As measured, Sr2Ta2O7 (Cmc21) at ambient pressure has a volume of 13.84 Å³/atom (diffraction). We ran r2SCAN+SOC on Sr2Ta2O7 (Cmcm, orthorhombic) (at 5 GPa) and found that its mean atomic volume is 13.5 Å³/atom.

We ran PBEsol+SOC on Mg2C (Fm-3m) and found that its formation energy is 0.23 eV atom⁻¹.